First-principles data

We ran DFT (PBEsol) on CoPt3SiGe3 (space group Pm, monoclinic) and found that its calculated energy gap is 0.0 eV.

In experiments on unstrained InTlS2 (monoclinic layered, C2/c), the band gap is 2.23 eV (300 K, optical measurements). When InTlS2 (space group I4/mcm, tetragonal) (same cell size and shape as TlInSe2) is calculated with r2SCAN meta-GGA, the calculated energy gap is 1.4 eV.

When PtTh (Cmcm) is measured, the band gap is 0 eV (B_f, a metal, no gap). We ran LDA (VWN) on CrB-type PtTh and found that its calculated energy gap is 0.0 eV.

We ran r2SCAN meta-GGA on tetragonal SrC2 and found that its calculated energy gap is 2.0 eV.

When antiperovskite Ca3NSb is calculated with PBE0@PBE, the calculated energy gap is 2.0 eV.

When Mo5Ta3 (space group Pmmm, orthorhombic) ((010) in-plane biaxial strain of +3%, no out-of-plane cell relaxation) is calculated with DFT (PBEsol), the calculated energy gap is 0.0 eV.

We ran PBE0@PBE on LuF3 (space group P-3m1) (+3% shear strain between [1-100] and [11-20]) and found that its calculated energy gap is 10.7 eV.

When InB2Sb2As (space group Imm2) is calculated with DFT (PBEsol) (remark: doubtful: the gap is so narrow that the bands may be crossed or inverted), the calculated energy gap is 0.1 eV.

We ran r2SCAN meta-GGA on ScInN2 (space group C2/m) (+4.5% biaxial strain in the (001) plane) and found that its calculated energy gap is 1.2 eV.

Experimentally, unstrained BaS (Fm-3m) has a band gap of 4.0 eV. We ran GW (G₀W₀@PBEsol) on BaS (space group P63/mmc) (+2.4% uniaxial strain along [1-100], other dimensions held) and found that its calculated energy gap is 3.7 eV.

We ran HSE06@PBE on Zn2Cd2Se3Te (space group Cm, monoclinic) ((001) in-plane biaxial strain of -1.5%) and found that its calculated energy gap is 1.1 eV.

Measurements on unstrained CuYO2 (phase not stated) find an optical gap of 3.5 eV. When 3R-CuYO2 (+1% strain along [0001], no Poisson relaxation) is calculated with DFT (PBEsol), the calculated energy gap is 2.7 eV.

When an ultrathin sheet of GeSb2SeTe3 (uniaxially strained by -1% along a shortest lattice vector) is calculated with PBE0@PBE (remark: doubtful: the step to a band edge, which was taken from another method's bands, may not hold here), the calculated energy gap is 1.7 eV.

We ran HSE06@PBE on CaCH2O3Cl (space group C2/m) (+2% biaxial strain in the (001) plane) and found that its calculated energy gap is 5.3 eV.

When TiMgO3 (R-3) is measured, the band gap is 3.7 eV (geikielite). When geikielite (TiMgO3) is calculated with HSE06 hybrid DFT, the calculated energy gap is 5.2 eV.

We ran SCAN on pyrochlore Ru2Bi2O7 ((110) in-plane biaxial strain of -1.5%) and found that its calculated energy gap is 0.0 eV.

When RbBr (Fm-3m) is measured, the band gap is 7.4 eV (rocksalt). When B1 RbBr is calculated with GW (G₀W₀@PBE), the calculated energy gap is 6.8 eV.

When a sheet of Sc2Te3 is calculated with HSE06 hybrid DFT, the calculated energy gap is 1.3 eV.

We ran HSE06@PBE on AlB4P5 (space group Cm, monoclinic) and found that its calculated energy gap is 1.2 eV.

When orthorhombic PbCsBr3 is calculated with DFT (PBEsol), the calculated energy gap is 2.8 eV.

When LaAgO2 (space group R-3m, rhombohedral) is calculated with HSE06@PBE, the calculated energy gap is 3.3 eV.

We ran GFN1-xTB (tight binding) on Ag5Cl4Br (space group C2/m) (+3% biaxial strain in the (001) plane) and found that its calculated energy gap is 1.6 eV.

When MoWS2Te2 (space group P-6m2, hexagonal) is calculated with r2SCAN meta-GGA (remark: doubtful: the gap is so narrow that the bands may be crossed or inverted), the calculated energy gap is 0.1 eV.

When Cs2Se (space group P63/mmc) (at 1 GPa) is calculated with HSE06@PBE, the calculated energy gap is 2.9 eV.